First-principles data

HgGeCl₆, isolated sheet by DFT (r2SCAN) (remark: doubtful: it includes the strain energy of another functional's geometry) => formation enthalpy -0.81 eV per atom
orthorhombic WMo [#74] by MACE-MPA-0 (machine-learned potential) => formation enthalpy 0.00 eV per atom
hexagonal ZnTe [#181] by DFT-PBEsol => formation enthalpy -0.27 eV per atom; vs measured: ZnTe (F-43m): formation enthalpy = -119 kJ/mol (at 298 K)
monoclinic Si₇Ge₂C₂Sn₃ [#8] by DFT-PBE => formation enthalpy 0.32 eV per atom
monoclinic TaNb₃P₄ [#5] by WC (remark: doubtful: it includes the strain energy of another functional's geometry) => formation enthalpy -1.08 eV per atom
cubic TiNb₃ [#225] by MACE-MPA-0 (machine-learned potential) => formation enthalpy 0.02 eV per atom
monoclinic SnSi₇C₈ [#6] by LAK (remark: doubtful: it includes the strain energy of another functional's geometry) => formation enthalpy -0.09 eV per atom
rhombohedral Pb₄SnSe₅ [#166] by BLYP (remark: doubtful: it includes the strain energy of another functional's geometry) => formation enthalpy -0.51 eV per atom